We ran DD-r2SCANH on a neutral Hg-on-Te antisite (next to 3 Cd and 1 Zn) in Cd4HgZnTe6 (R3) (24-atom cell) and found that its calculated widest gap near the Fermi level is 0.911 eV and its calculated gap between filled and empty levels is 0.911 eV.

We ran PBEsol+DMFT on InCrBF₆ (P1, #1) and found that its calculated band gap is 3.02 eV.

We ran PBEsol on the (100) surface of AuInTe2 (P21) (13.7 Å film) and found that its electron affinity is 4.75 eV.

When neutral V_Ga in GaAl₃N₂As₂ (Pm, #6) (relative to the pure elements, supercell of 32 atoms) is calculated with r2SCAN+SOC (remark: doubtful: it includes the strain energy of another functional's geometry), the defect formation energy is 2.90 eV.

We ran PBEsol on the (100) surface of W-Ir-Rh compound W₂IrRh (I4/mmm, #139) (t_film = 3.9 Å) and found that its density of states within about 0.2 eV of the Fermi level is 0.945 states/eV per atom.

We ran r2SCAN+D3(BJ)-ATM on the (110) surface of Au-Cu compound AuCu (I4₁/amd, #141) (t_film = 12.0 Å) and found that its work function is 4.70 eV.

We ran GW (G₀W₀@HSE06) on O_F (next to 8 F, 1 La, 1 Na and 2 Sr) in sodium strontium lanthanum fluoride NaSrLaF₆ (P3, #143) (with 5.56% oxygen) (remark: doubtful) and found that its calculated widest gap near the Fermi level is 6.258 eV.

When the Sr-Ca-Ag compound SrCaAg (I4mm, #107) is calculated with PBEsol, the density of states within about 0.2 eV of the Fermi level is 0.863 states/eV per atom and the mean Fermi velocity is 4.143 10⁵ m/s.

When the (100) surface of Lu2Au2Sn (P42/mnm) (11.6 Å film) is calculated with r2SCAN, the work function is 3.72 eV.

We ran HSE06 on the (11-20) surface of Sr2TeBr2 (P-3m1) (4.7 Å film) and found that its calculated smallest direct gap is 3.955 eV.

When Se substituting for N (site 2 of 2) in orthorhombic MgSiN2 (Pna21) (3.12% Se) is calculated with HSE06, the calculated widest gap near the Fermi level is 2.955 eV, the calculated gap between filled and empty levels is 1.829 eV, the net spin moment of the cell is 1 μB and the largest spin moment on one atom is 0.088 μB. Experiment gives undoped MgSiN2 (wurtzite-type superstructure, orthorhombic, Pna21) a band gap of 5.6 eV (powder, X-ray absorption and emission spectroscopy).

When the (110) surface of ScIrCoIn (F-43m) (4.4 Å film) is calculated with vdW-DF, the net moment is 0.18 μB per atom.